Simulation summary

crystal, symmetry, system, theory, volume per atom [Å³/atom], expt.
CaBeSn2As4, I-4, -, r²SCAN+rVV10, 26.5, -
Ce4MgN5, "I4/mmm, No. 139", -, r2SCAN meta-GGA, 15.3, -
CrZr2O6, "P-1, No. 2", -, r²SCAN+U, 10.8, -
Ca4P2O, I4/mmm, -, HSE06+D3, 20.6, -
Fe2Ga2Sb2O9, "Pbam, No. 55", -, r²SCAN+U, 13.2, -
ScRh2Sn2, "Pmmn, No. 59", -, r2SCAN meta-GGA, 19.1, -
In3Se2, "R-3m, No. 166", -, r²SCAN+rVV10, 27.3, -
SrSc2O4, "Cmcm, No. 63", -, r2SCAN meta-GGA, 12.6, -
2H-LiNbS2, -, -, r²SCAN+rVV10, 15.7, volume = 15.49 Å³/atom (diffraction)
CsLiZnS2, I-4m2, -, r²SCAN+rVV10, 22.6, -
La2CdIn5, "I4/mmm, No. 139", -, r²SCAN+rVV10, 26.4, -
CuAu-type CuInS2, -, -, HSE06 hybrid DFT, 21.5, CuInS2 (I-42d): volume = 21.20 Å³/atom (diffraction)
Sr3Cu4Zn4, "C2/m, No. 12", without spin polarization, r2SCAN meta-GGA, 21.1, -
SNAS (Sr3Al3NbSi2O14), -, -, r2SCAN meta-GGA, 12.8, -
Y5SiTe4, "I4/m, No. 87", -, r²SCAN+rVV10, 28.4, -
MoCoSi, "Pnma, No. 62", -, r2SCAN meta-GGA, 12.4, -